Calculated properties

formula & space group & system & method & computed electronic energy gap E_g in the G0W0 approximation [eV] & measured \\
\hline
Ba₂Sn₃O₈ & C2/m, #12 & - & G0W0 from r2SCAN & 4.43 & - \\
3C-gallium monophosphide & - & - & G0W0 from r2SCAN & 2.40 & band gap = 2.25 eV (zincblende, indirect) \\
BiSe2 & C2/m & - & G0W0 from r2SCAN & 1.13 & - \\
Ba₄Nb₂O₉ & P6₃/m, #176 & - & G0W0 from r2SCAN & 5.66 & - \\
La₂Bi₄O₉ & C2, #5 & - & G0W0 from r2SCAN & 2.66 & - \\
Bi₄TeS₅ & C2/m, #12 & - & G0W0 from r2SCAN & 1.06 & - \\
MgB₂C₂ & Pnnm, #58 & - & G0W0 from r2SCAN & 2.36 & - \\
AgGa3P2Te2 & P-4m2 & - & G0W0 from r2SCAN & 1.16 & - \\
GeSe3 & P21/m & - & G0W0 from r2SCAN & 0.50 & GeSe3 (amorphous): optical gap = 2.04 eV (film, evaporated, as-deposited, Tauc plot) \\
MgAlH₅ & C222₁, #20 & - & G0W0 from r2SCAN & 5.74 & - \\
YGaSe₃ & Cmc2₁, #36 & - & G0W0 from r2SCAN & 2.61 & - \\
SrCaSn & Pnma, #62 & atoms: as cut, against: InP & G0W0 from r2SCAN & 0.76 & - \\
CdZnSe₂ & P-4m2, #115 & - & G0W0 from r2SCAN & 2.12 & CdZnSe2 (alloy, F-43m): band gap = 2.1 eV (experimental value quoted from Adachi's 2009 compilation) \\
defect chalcopyrite zinc aluminum telluride & - & atoms: as cut, against: ZnTe & G0W0 from r2SCAN & 2.96 & - \\
AgZn3GaS5 & P1 & - & G0W0 from r2SCAN & 3.10 & - \\
chalcopyrite silver gallium ditelluride & - & - & G0W0 from r2SCAN & 1.42 & band gap = 1.32 eV \\
aluminum orthotantalate & Pbcn, #60 & atoms: as cut & G0W0 from r2SCAN & 5.54 & - \\
TlNbOI₄ & C2, #5 & - & G0W0 from r2SCAN & 1.34 & - \\
Ta₂SbO₆F & Imma, #74 & - & G0W0 from r2SCAN & 3.61 & - \\
2H-MoS2 & P63/mmc & - & G0W0 from r2SCAN & 1.40 & - \\
K₂SnTe₃ & Cmce, #64 & - & G0W0 from r2SCAN & 1.95 & - \\
barium metagermanate & P2₁2₁2₁, #19 & - & G0W0 from r2SCAN & 6.46 & - \\
Mg₅Se₄S & Immm, #71 & - & G0W0 from r2SCAN & 3.62 & - \\
Cs₂AgIn₃F₁₂ & R-3m, #166 & - & G0W0 from r2SCAN & 5.81 & - \\
LiGeON & Pca2₁, #29 & - & G0W0 from r2SCAN & 5.89 & - \\
Pb6GeO8 & F-43m & - & G0W0 from r2SCAN & 3.69 & - \\
Ga2SiTe & I-42d & - & G0W0 from r2SCAN & 1.57 & - \\
Sn3WO6 & C2/c & - & G0W0 from r2SCAN & 2.18 & - \\
calcium metatantalate & Pm-3, #200 & - & G0W0 from r2SCAN & 4.41 & CaTa2O6 (phase not stated): band gap = 4.0 eV \\
AsPO₄ & Pnma, #62 & - & G0W0 from r2SCAN & 7.86 & - \\
Cs₂(OH)Cl & P2₁/m, #11 & - & G0W0 from r2SCAN & 6.61 & - \\
Bi6SeO12 & R-3 & - & G0W0 from r2SCAN & 3.22 & - \\